Computed values

(001)-oriented FeSi-type rhodium silicide surface, 4.7 Å thick layer
functional: DFT (PBE)
calculated band gap Eg: 0.00 eV

(10-10)-oriented CrMo3N4 surface (P-3m1), 9.7 Å thick layer
functional: r2SCAN meta-GGA
remark: doubtful
WF: 4.75 eV

(110)-oriented CaSr surface (P4/mmm), 8.6 Å thick layer
functional: AM05
WF: 2.48 eV

body-centered cubic rubidium, neutral vacancy, vs. pure elements, 32 atoms/cell
functional: WC
remark: doubtful: it includes the strain energy of another functional's geometry
defect formation enthalpy ΔHf: 0.75 eV
lab value: Rb (Im-3m): vacancy formation energy = 0.27 eV

tin dioxide (SnO2) (P6222)
functional: SevenNet-l3i5 (machine-learned potential)
ΔEf: -1.24 eV atom⁻¹
lab value: SnO2 (rutile, P42/mnm): formation enthalpy = -138.8 kcal/mol

CdMgTe2 (R3m)
functional: DFT-LDA
calculated largest Eg near the Fermi energy: 1.045 eV
calculated energy gap between occupied and unoccupied states: 1.045 eV

3R-Nb2CS2, atomically thin sheet, 3-layer stack
functional: DFT-LDA
density of electronic states g(E) within roughly 0.2 eV on either side of the Fermi level: 0.320 states/eV per atom

NbLi3S4 (P-43m), substitutional As impurity at the S site, x_As = 6.25%
functional: r2SCAN meta-GGA
remark: doubtful
volume change per atom: 0.578 %

Hg3ZnCd6Se2Te8 (C2)
functional: SevenNet-0 (machine-learned potential)
volume per atom: 34.5 A^3/atom

Pb5Se4Te (C2/m)
functional: DFT (PBEsol)
lattice parameter a: 7.549 Å
b lattice parameter: 4.358 Å
c: 17.96 Å

CdZnTe2 (P3m1)
functional: DFT (PBEsol)
lattice parameter a: 4.423 Å
c: 14.65 Å

cubic barium metaplumbate
functional: DFT-LDA
volume per atom: 15.4 A^3/atom
lab value: BaPbO3 (C2/m): volume = 15.47 Å³/atom (diffraction)